[EAM (force field)] WMo (space group Cmmm), +1% biaxial strain in the (100) plane: V/N = 16 Å^3/atom
[GFN1-xTB (tight binding)] MoWTi2S8 (space group P3m1) (remark: doubtful: it relaxed to a cell whose proportions differ from the given one's by over 8%): V/N = 17 Å^3/atom
[r2SCAN meta-GGA] orthorhombic CsPbBr3 (space group Pnma): V/N = 38 Å^3/atom [observed: volume = 39.83 Å³/atom (diffraction)]
[DFT-LDA] AlB3P4 (space group P-6m2): V/N = 18 Å^3/atom
[rVV10] CdTi2 (space group I4/mmm): V/N = 19 Å^3/atom [observed: volume = 18.36 Å³/atom (diffraction)]
[MEAM (force field)] titanium nitride (TiN), -0.75% uniaxial strain along [111]: V/N = 10 Å^3/atom [observed: unstrained TiN (Fm-3m): volume = 9.49 Å³/atom (diffraction)]
[PET-OMat-S+D3(BJ) (machine-learned potential)] W2S3Te (space group Imm2): V/N = 20 Å^3/atom
[PET-OMAD-S (machine-learned potential)] W2InCuO8 (space group C2/c): V/N = 12 Å^3/atom [observed: volume = 11.68 Å³/atom (diffraction)]
[PET-OMat-S (machine-learned potential)] B1 zinc selenide: V/N = 19 Å^3/atom [observed: ZnSe (F-43m): volume = 22.55 Å³/atom (diffraction)]
[PET-OMAD-S (machine-learned potential)] AlInN2 (space group P3m1): V/N = 13 Å^3/atom
[SevenNet-l3i5 (machine-learned potential)] Nb2CaPbO6 (space group P4/mmm): V/N = 14 Å^3/atom
[DFT (PBE)] ThMn12-type Fe11TiLu (space group Imm2): V/N = 13 Å^3/atom
[DFT (PBE)] AlIn3Sc2N6 (space group Pmmm): V/N = 12 Å^3/atom
[SevenNet-l3i5 (machine-learned potential)] NiAs-type MnSe (space group P63/mmc), +2% biaxial strain in the (0001) plane: V/N = 20 Å^3/atom [observed: unstrained MnSe (P63mc): volume = 24.70 Å³/atom (diffraction)]
[rev-vdW-DF2] TaCrS4 (space group P-6m2): V/N = 18 Å^3/atom
[rVV10] Bi2Cu2SbNCl2 (space group R3m), at 1.5 GPa: V/N = 21 Å^3/atom